Calculated properties

We ran vdW-DF-cx on B1 tantalum monocarbide and found that its lattice constant a is 4.450 Å. Measurements on it find a = 4.459 Å (X-ray diffraction).
When cubic zirconium monocarbide is calculated with hybrid DFT (HSE06), the elastic stiffness constant C33 is 495 GPa, the elastic stiffness constant C44 is 175 GPa and the elastic stiffness constant C66 is 175 GPa. Experimentally, it has a C44 of 159.3 GPa (cubic, single crystal, 298 K).
We ran PBE0 on CuSiO3·H2O (R-3) and found that its site-resolved spin magnetic moment of Cu is 0.78 μ_B.
When SmPd2Al3 (P6/mmm) is calculated with vdW-DF2, the longitudinal wave velocity vl is 4.96 km s⁻¹, the transverse speed of sound is 2.70 km s⁻¹ and the Debye temperature is 335 K.